Computed values

CdSnS₃ (R32), +4.5% shear strain between [0001] and [11-20] | DFT (PBEsol) | average nearest-neighbor distance: 2.549 Å | minimum first-shell coordination distance d_min of Cd: 2.535 Å | longest Cd bond length in the first coordination shell: 2.882 Å
Sc₂InGaO₆ (P-6m2) | r2SCAN+rVV10 | computed E_g^dir: 3.167 eV
Sr₂GeMnO₆ (P-3m1) | PBE0 (remark: not the ground state) | maximum local spin moment: 2.609 μ_B
Fe₃Mn (P4/mmm) | DFT (LDA) | DOS within ~0.2 eV of E_F: 1.204 states/eV per atom | ⟨v_F⟩: 2.536 10⁵ m/s | spin polarization near the Fermi level: 47.43 % | maximum local spin moment: 2.010 μ_B
PtTe2 (P-3m1) | DFT (PBEsol) (remark: without LO-TO splitting) | highest phonon wavenumber at q = 0 (without LO–TO splitting): 175 cm⁻¹
PbBi₂TiO₆ (R3), -1% biaxial strain in the (0001) plane | MACE-MPA-0+D3(BJ) (machine-learned potential) | strain energy: 1.660 meV per atom | avg. in-plane stress (+ = tension): -1.691 GPa
hcp Sc (P63/mmc), +2.25% biaxial strain in the (10-10) plane | MACE-MPA-0 (machine-learned potential) | volume per atom: 25.1 Å3/atom [expt.: unstrained Sc (P63/mmc): volume = 25.00 Å³/atom (diffraction)]
Mo₃CrN₄ (P-3m1) | DFT (PBEsol) | elastic stiffness coefficient c33: 822.1 GPa | elastic stiffness coefficient c44: 289.9 GPa | ν_VRH: 0.234 | isotropic aggregate V_P: 8.963 km/s | shear sound speed (polycrystalline): 5.280 km/s | Debye temperature Θ_D from the average sound velocity: 827.7 K
LaBiV₂O₈ (I-4m2) | PBE+U | maximum local spin moment: 0.000 μ_B
MgBi (P-6m2), -1% biaxial strain in the (0001) plane | DFT (LDA) (remark: without LO-TO splitting) | highest phonon wavenumber at q = 0 (without LO–TO splitting): 208 cm⁻¹
SiGe (Cm), +3% uniaxial strain along [100] | HSE06@PBE | computed E_g^dir: 0.762 eV
Pd5Ge2Si3 (C2/m) | DFT (PBEsol) | minimum optical phonon frequency ω_min at the Γ point (imaginary modes negative): 57.29 cm⁻¹